Simulation summary

| crystal | symmetry | case | theory | volume [Å^3/atom] | lab value |
|---|---|---|---|---|---|
| TiTa2NbO8 | C222 | - | SOGGA | 11.5 | - |
| Ti₂RuC | P6₃/mmc, #194 | - | DFT-PBEsol | 12.3 | - |
| Au₃Ni₅ | I4̄m2, #119 | - | MACE-MPA-0 (machine-learned potential) | 13.6 | - |
| 1T-palladium diselenide | - | under uniaxial strain of +2% in the [11̄00] direction | DFT-HSE06 | 20.2 | unstrained PdSe2 (Pbca): volume = 21.20 Å³/atom (diffraction) |